{"formula": "szomolnokite (FeSO4·H2O)", "sg": "C2/c", "xc": "MS2", "C33 [GPa]": 64.7, "C44 [GPa]": 22.7, "C66 [GPa]": 29.7}
{"formula": "monoclinic silver orthovanadate", "xc": "GGA-PBE", "E_form [eV per atom]": -1.12}
{"formula": "GaN (gallium nitride)", "xc": "r²SCAN", "cell volume per atom [Å³/atom]": 11.4, "experiment": "volume = 11.52 Å³/atom (diffraction)"}
{"formula": "ZnO (zinc oxide)", "xc": "r²SCAN+rVV10", "C33 [GPa]": 222, "C44 [GPa]": 36.4, "C66 [GPa]": 38.6, "experiment": "C33 = 211 GPa, C44 = 42.47 GPa, C66 = 44 GPa (hexagonal, single crystal)"}
{"formula": "Na2ZnSn2S6", "sg": "Fdd2", "xc": "SCAN", "E_form [eV per atom]": -0.83}
{"formula": "Ni3Sn4", "sg": "C2/m", "xc": "GGA-PBEsol", "rigidity modulus μ of the isotropic aggregate [GPa]": 55.2, "orientation-averaged Young's modulus [GPa]": 143, "aggregate Poisson's ratio": 0.294, "C11 [GPa]": 203, "C12 [GPa]": 76.1, "C13 [GPa]": 72.3, "experiment": "shear modulus = 45 GPa, Young's modulus = 133.3 GPa (293 K, static compression test), Poisson's ratio = 0.33 (298 K)"}
{"formula": "alpha-MgH2", "sg": "P42/mnm", "xc": "r²SCAN", "cell volume per atom [Å³/atom]": 10.0, "experiment": "volume = 10.27 Å³/atom (diffraction)"}
{"formula": "rock-salt europium sulfide", "sg": "Fm-3m", "xc": "revPBE", "bulk modulus B [GPa]": 47, "experiment": "bulk modulus = 61 GPa (cubic)"}
{"formula": "Zn2MoO4(TeO3)", "sg": "P21", "case": "on the r2SCAN structure", "xc": "G0W0@HSE06", "calculated band gap [eV]": 6.12}
{"formula": "inyoite (CaB3O3(OH)5·4H2O)", "xc": "LAK", "E_form [eV per atom]": -1.65}
{"formula": "calcite-type gallium borate", "xc": "PBE+D3", "E_form [eV per atom]": -2.16}
{"formula": "cristobalite-type boron phosphate", "xc": "SCAN", "cell volume per atom [Å³/atom]": 10.4, "experiment": "volume = 10.38 Å³/atom (diffraction)"}